Calculated properties

PdS6Cl2 (P2_1/c) | vdW-DF3-opt2 | net magnetic moment μ 0.00 μB/atom
LiCuIn2Se4 (I-4) | DFT-HSE06 | computed E_g^dir 1.57 eV; vs expt.: LiCuIn2Se4 (alloy, I-42d): band gap = 1.5 eV